[r²SCAN] fcc gold: cell length a = 4.127 Å, mass density = 18.61 g/cm³, mean nearest-neighbour (NN) spacing = 2.918 Å, shortest interatomic distance d_min = 2.918 Å [measured: a = 4.08 Å (fcc), density = 19.32 g/cm³ (cast)]
[PBE] Si6CGe5 [Pmm2], In substituting for Si (site 2 of 4), 1 in 12: cell length a = 3.863 Å, unit-cell parameter b = 11.49 Å, c lattice constant = 5.483 Å, average distance from the impurity site to the 4 nearest atoms = 2.539 Å, relative variation of the volume per atom = 2.788 %
[PBE] orthorhombic YScInN3 [No. 44], -1% biaxial strain in the (100) plane: cell length a = 3.311 Å, unit-cell parameter b = 3.363 Å, c lattice constant = 14.03 Å
[rev-vdW-DF2] rhombohedral CrSiTe3 (chromium silicon telluride) [No. 148]: cell length a = 6.813 Å, c lattice constant = 20.41 Å [measured: a = 6.758 Å (hexagonal)]